Calculated properties

When 4H-Au [P63/mmc] is calculated with EAM (force field), the volume per atom is 16.8 Å³/atom. Experiment gives Au (Fm-3m) a volume of 16.88 Å³/atom (293 K, diffraction).

We ran LDA on BN [P-6m2] and found that its calculated Eg is 0.00 eV. Experimentally, BN (hexagonal, P63/mmc) has a band gap of 5.96 eV (indirect).

When rutile TiO2 (+2.4% equibiaxial strain in (110), other strain components zero) is calculated with PBE, the average distance from each atom to its closest neighbor is 1.987 Å, the shortest center-to-vertex distance in the Ti coordination polyhedron is 1.978 Å and the largest Ti–ligand distance in the first coordination shell is 2.067 Å.

We ran PBE on GaB4P5 [Cm] (applied [001]–[010] shear of +1.2%) (remark: doubtful) and found that its effective mass of electrons is 0.33 mₑ.

We ran PET-OMat-S (machine-learned potential) on GaAlN2 [C2] and found that its formation enthalpy is -0.79 eV/atom.

When TaNbC2 [P-6] (-1.6% biaxial strain in the (0001) plane) is calculated with CHGNet 0.3.0 (machine-learned potential), the volume per atom is 12.1 Å³/atom.

When Sn3C2Ge [P3m1] is calculated with PBE+D3(BJ), the formation enthalpy is 0.83 eV/atom.

When Zr2TaCo2Si3 [Cmc21] ((001)-plane biaxial strain: +0.8%) is calculated with PW91, the DOS near EF (about ±0.4 eV) is 0.651 states/eV per atom.

When BaReO3 [P63/mmc] is calculated with PBEsol, the volume per atom is 14.7 Å³/atom.

We ran SevenNet-0 (machine-learned potential) on moganite (SiO2) and found that its volume per atom is 13.9 Å³/atom. Measurements on SiO2 (C2/c) find a volume of 12.67 Å³/atom (298 K, diffraction).

When VO2 [Fm-3m] (at 6 GPa) is calculated with MACE-MPA-0 (machine-learned potential), the volume per atom is 9.0 Å³/atom. As measured, VO2 (P21/c) at ambient pressure has a volume of 9.84 Å³/atom (diffraction).

We ran LDA on β-GaSe [P63/mmc] (at 1 GPa) and found that its harmonic average of the effective mass of holes over crystal directions is 0.184 mₑ. In the lab, GaSe (hexagonal, P63/mmc) at ambient pressure shows a hole mass of 0.8 m_e (in the basal plane).

We ran PET-OMAD-S (machine-learned potential) on CdHg3S3Te [P3m1] and found that its GH is 12.89 GPa, its modulus of elasticity (Hill average) is 35.72 GPa, its C11 is 68.34 GPa, its C12 is 45.52 GPa, its C13 is 38.35 GPa and its C33 is 87.69 GPa.

We ran HSE06@PBE on an atomically thin sheet of Al2SeS (remark: doubtful) and found that its E_vac − E_CBM is 3.72 eV.

When Ru2P [P-62m] is calculated with PBEsol, the formation enthalpy is -0.41 eV/atom.

When NiAg [R-3m] is calculated with RPBE (remark: doubtful), the DOS near EF (about ±0.2 eV) is 0.967 states/eV per atom and the DOS spin polarization near EF is -45.81 %.

We ran PBEsol on MnCo [P-6m2] (using the TiCo cell parameters) and found that its average distance from each atom to its closest neighbor is 2.489 Å and its mean distance between the manganese site and the 6 closest atoms is 2.489 Å.

We ran PBEsol+D3 on an atomically thin sheet of GaTe (uniaxial strain εyy = +1%, y in-plane and ⊥ shortest lattice vector) (remark: doubtful: it includes the strain energy of another functional's geometry) and found that its strain energy Es is 1.135 meV per atom.

When Mg2SnGeO6 [R3] is calculated with mBJ, the effective mass of electrons is 0.41 mₑ.

When CuAl3 [P-6m2] is calculated with MACE-MPA-0 (machine-learned potential), the formation enthalpy is -0.04 eV/atom.

When LaCN2Cl [P21/m] is calculated with PET-OMAD-S (machine-learned potential), the volume per atom is 16.0 Å³/atom. In the lab, LaCN2Cl (P21/m) shows a volume of 15.92 Å³/atom (diffraction).

We ran PBEsol on 18R-ZnS (+1% axial strain in the [0001] direction) and found that its effective mass of electrons is 0.17 mₑ. As measured, unstrained ZnS (hexagonal (C6v)) has an electron mass of 0.28 m_e (single crystal).

We ran PBEsol on TiPtAl2 [Fm-3m] (under 4.5 GPa pressure) (remark: doubtful) and found that its highest spin magnetic moment among all atomic sites is 1.147 μ_B.

When MgZn2O3 [Cmc21] (Cmc21 ordered phase, 56% dissimilar pairs) is calculated with SevenNet-l3i5+D3(BJ) (machine-learned potential), the formation enthalpy is -1.87 eV/atom.